Compound	Symmetry	Case	Functional	Remark	Result	expt.
BaRhSiGe2	#42	-	MACE-MPA-0 (machine-learned potential)	-	volume 21 Å³/atom	-
LiAlSe2	P-3m1	-	r²SCAN	-	energy of formation -1.2 eV/atom	-
ordered Mg0.125Cd0.5Hg0.375S	#156	-	PBEsol	-	hole mass (harmonic mean over directions) 0.232 m_e; shear modulus (Hill average) 16.64 GPa; Young's modulus (Hill average) 45.72 GPa; elastic constant C11 84.26 GPa; elastic constant C12 52.26 GPa	-
Al6As5Sb	#115	-	PBEsol	without LO-TO splitting	top optical phonon 376 cm-1	-
Sc2GaN3	#164	ε_biax = -0.5% in the (0001) plane	CHGNet 0.3.0 (machine-learned potential)	-	energy relative to the unstrained cell 0.445 meV/atom; mean in-plane stress, positive in tension -1.326 GPa	-
LaCo2B2	#139	P = 12 GPa	r²SCAN	-	phonon-limited resistivity at 300 K 18 μΩ cm	LaCo2B2 (I4/mmm) at ambient pressure: resistivity 70 μΩ cm (polycrystal, 300 K, DC four-probe)
chalcopyrite CdGeAs2	#122	-	HSE03	-	volume 25 Å³/atom	-
Ti2Pt2NiCuAl2	#115	P = 10 GPa	HSE06	-	lowest optical phonon at the zone centre (negative if imaginary) 55.92 cm⁻¹	-
BeCdSnSiP4	#82	-	PET-OMat-S (machine-learned potential)	-	energy of formation -0.2 eV/atom	-
CdIn4P4Se	#160	shear strain of +2.4% between the [1-100] and [11-20] directions	HSE06	-	mean distance to the nearest neighbour 2.548 Å; shortest distance from P to its first shell of neighbours 2.516 Å; longest distance from P to its first shell of neighbours 2.577 Å	-
Hg2Zn2Se3Te	Cm	-	Stillinger-Weber (force field)	-	bulk modulus 59 GPa	-
Ni2AgZn	#225	P = 16 GPa	r²SCAN	-	density of states within about 0.2 eV of the Fermi level 0.275 states/eV per atom	-
ordered Mg0.2Cd0.8Se	#119	-	MS2	-	energy of formation -0.7 eV/atom	-
ScZrRuCo	#99	ε_biax = +2.4% in the (100) plane	r²SCAN	-	density of states within about 0.2 eV of the Fermi level 0.414 states/eV per atom; mean Fermi velocity 3.430 10⁵ m/s; energy relative to the unstrained cell 18.18 meV/atom; mean in-plane stress, positive in tension 7.082 GPa	-
Na2In3Br4Cl	#12	-	PBEsol	-	bulk modulus 18 GPa	-
Cs2GeCl5Br	#107	under uniaxial strain of +1.6% in the [110] direction, other dimensions fixed	vdW-DF2	-	calculated smallest direct gap 0.941 eV	-